DFT results

HSE06 hybrid DFT predicts that MoTiN$_2$ in P6$_3$/mmc has a volume of 9.5 Å³ per atom.
r2SCANh predicts that thortveitite-type Cd$_2$As$_2$O$_7$ has a volume of 13.7 Å³ per atom. Experiment gives it a volume of 13.55 Å³/atom (293 K, diffraction).
HSEsol gives CdSnGeAsP in P1 a volume of 23.3 Å³ per atom.
DFT (PBEsol) predicts that Sc$_4$SbTe$_3$ in Cmmm has a volume of 24.5 Å³ per atom.
r2SCAN meta-GGA predicts that Cu$_2$SiS$_3$ in Cmc2$_1$ has a volume of 17.4 Å³ per atom.
r2SCAN meta-GGA predicts that TiMo(PO4)3 in Cc has a volume of 13.7 Å³ per atom.
r2SCAN meta-GGA gives PdMo$_3$ in Pm$\bar{3}$n a volume of 15.4 Å³ per atom.
r2SCAN meta-GGA predicts that orthorhombic Fe$_3$B has a volume of 9.9 Å³ per atom.
r2SCAN+rVV10 gives NbSr$_2$N$_3$ in C2/c a volume of 17.5 Å³ per atom.
r2SCAN meta-GGA predicts that tetragonal Ta in P4$_2$/mnm has a volume of 18.4 Å³ per atom. When Ta (P-421m) is measured, the volume is 18.41 Å³/atom (diffraction).
r2SCAN meta-GGA predicts that Al$_2$Au$_4$Ca in I4/mmm has a volume of 18.2 Å³ per atom.
r2SCAN meta-GGA predicts that ScYO$_3$ in P6$_3$cm has a volume of 13.4 Å³ per atom.
r2SCAN+rVV10 predicts that La$_4$Sb$_3$S in R$\bar{3}$m has a volume of 32.3 Å³ per atom.
r2SCAN meta-GGA gives Be$_3$Si$_9$B$_{36}$C in R3m a volume of 9.8 Å³ per atom.
r2SCANh predicts that AlCdAgTe$_3$ in Cc has a volume of 32.1 Å³ per atom.
r2SCAN meta-GGA gives Cu$_3$BSe$_4$ in I$\bar{4}$2m a volume of 18.5 Å³ per atom.
r2SCAN+rVV10 predicts that MgBaTe$_2$ in Pnma has a volume of 36.3 Å³ per atom.
r2SCAN meta-GGA gives GaIrSc$_2$ in Fm$\bar{3}$m a volume of 17.6 Å³ per atom.
r2SCAN meta-GGA predicts that PdAs3 in Im-3 has a volume of 20.5 Å³ per atom.
r2SCAN+rVV10 gives InTm$_3$N in Pm$\bar{3}$m a volume of 20.5 Å³ per atom. In experiments on InTm3N (Pm-3m), the volume is 20.87 Å³/atom (diffraction).
HSE06 hybrid DFT gives FeSi-type OsSi in P213 a volume of 13.3 Å³ per atom. In the lab, it shows a volume of 13.22 Å³/atom (diffraction).
r2SCAN meta-GGA gives Y2ScN3 in C2/m a volume of 13.6 Å³ per atom.
r2SCAN+rVV10 gives Al$_3$AgAs$_2$Te$_2$ in C2 a volume of 26.2 Å³ per atom.
r2SCAN meta-GGA predicts that NaAs in P2$_1$/c has a volume of 23.4 Å³ per atom.